{"compound": "Rb2CdZnSb2", "space_group": "No. 187", "method": "BEEF-vdW", "heat of formation [eV atom⁻¹]": -0.4}
{"compound": "Cs4AgI3", "space_group": "Cmmm", "system": "at 2 GPa", "method": "AM05", "volume per atom [Å³/atom]": 49}
{"compound": "Zr2TiCu", "space_group": "P4/mmm", "method": "PBEsol", "remark": "without LO-TO splitting", "highest Γ-point phonon frequency [cm⁻¹]": 239}
{"compound": "MgTiCuZn", "space_group": "No. 216", "method": "HSE06", "lowest optical-branch frequency at the BZ center (negative for an imaginary mode) [cm⁻¹]": 128.2}
{"compound": "FeCo2Pt", "space_group": "No. 123", "method": "HSE06", "total magnetic moment per atom [Bohr magnetons per atom]": 2.0}
{"compound": "Ti3N", "space_group": "No. 182", "method": "GFN1-xTB (tight binding)", "volume per atom [Å³/atom]": 14}
{"compound": "LaHS2", "space_group": "No. 11", "method": "PBEsol+D3(BJ)", "remark": "doubtful: it includes the strain energy of another functional's geometry", "heat of formation [eV atom⁻¹]": -1.5}
{"compound": "LiAgGa2S4", "space_group": "No. 82", "system": "lattice fixed to that of LiAgGa2Se4", "method": "DD-RSH-CAM", "calculated bandgap [eV]": 3.3}
{"compound": "Ba2NF", "space_group": "No. 166", "method": "r2SCAN", "calculated bandgap [eV]": 1.2}
{"compound": "CoAsO4", "space_group": "No. 12", "method": "HSE06+D3(BJ)", "calculated bandgap [eV]": 4.3}
{"compound": "Ba2SnF6", "space_group": "Immm", "method": "PBEsol", "speed of sound (shear waves, polycrystal) [km/s]": 2.129, "Debye temperature from elastic constants [K]": 270.6}
{"compound": "AgCuF6", "space_group": "No. 148", "system": "(11-20) in-plane biaxial strain of -1.2%", "method": "SevenNet-0 (machine-learned potential)", "lowest optical-branch frequency at the BZ center (negative for an imaginary mode) [cm⁻¹]": 47.95}
{"compound": "Ti2VAg", "space_group": "P42/mmc", "method": "OFR2", "volume per atom [Å³/atom]": 16}
{"compound": "PbZnSn2Se4", "space_group": "No. 47", "method": "PBEsol", "remark": "without LO-TO splitting", "highest Γ-point phonon frequency [cm⁻¹]": 153}
{"compound": "Ta2Ti3CN4", "space_group": "No. 156", "method": "MACE-MPA-0 (machine-learned potential)", "bulk modulus [GPa]": 311}
{"compound": "zirconium(IV) oxide", "space_group": "No. 12", "method": "rigid-ion Morse (force field)", "volume per atom [Å³/atom]": 15, "experiment": "ZrO2 (P21/c): volume = 11.88 Å³/atom (diffraction)"}
{"compound": "SrEuPt2Ge6", "space_group": "Amm2", "method": "PBEsol", "remark": "without LO-TO splitting", "highest Γ-point phonon frequency [cm⁻¹]": 253}
{"compound": "Ni2C", "space_group": "No. 58", "method": "PBEsol+DMFT", "calculated bandgap [eV]": 0.0}
{"compound": "NbAs", "space_group": "I41md", "system": "+2% biaxial strain in the (110) plane, other dimensions held", "method": "CHGNet 0.3.0 (machine-learned potential)", "strain energy [meV atom⁻¹]": 11.32, "half-trace of the in-plane stress tensor (compression negative) [GPa]": 4.498}
{"compound": "MgNiP", "space_group": "No. 194", "method": "SevenNet-l3i5 (machine-learned potential)", "lowest optical-branch frequency at the BZ center (negative for an imaginary mode) [cm⁻¹]": 67.39}
{"compound": "antiperovskite Ca3SnO", "space_group": "Pm-3m", "system": "-3% uniaxial strain along [111]", "method": "r²SCAN0", "calculated bandgap [eV]": 1.2}
{"compound": "Au6Ag", "space_group": "No. 123", "method": "HSE06", "DOS near E_F (about ±0.2 eV) [states/eV per atom]": 0.198}
{"compound": "InAl4P3N2", "space_group": "No. 160", "method": "PET-OMAD-S (machine-learned potential)", "remark": "without LO-TO splitting", "highest Γ-point phonon frequency [cm⁻¹]": 649}
{"compound": "CaLa2CrO6", "space_group": "No. 148", "method": "EV93", "total magnetic moment per atom [Bohr magnetons per atom]": 0.2}